| Compound | Space group | Theory | Atomic volume [Å³/atom] | lab value |
|---|---|---|---|---|
| rutile-type TaO₂ | - | r²SCAN | 11.7 | TaO2 (I41/a): volume 11.31 Å³/atom (diffraction) |
| orthorhombic gallium titanium vanadium oxide GaTi₂VO₈ | Cmcm, no. 63 | r2SCAN+rVV10 | 10.2 | - |
| Er2NiBi2 | P-4m2 | r²SCAN | 25.5 | - |
| Ag3PSe4 | Pmn21 | r²SCAN | 24.4 | - |
| BaThBi4 | Cmcm | r2SCAN+rVV10 | 34.2 | - |
| orthorhombic tungsten cobalt phosphide WCoP | Pnma, no. 62 | r²SCAN | 11.9 | - |
| cubic Hf₂ReCu intermetallic | Fm3̄m, no. 225 | r2SCAN+rVV10 | 17.0 | - |
| rhombohedral BaCu intermetallic | R3̄m, no. 166 | r2SCAN+rVV10 | 34.8 | - |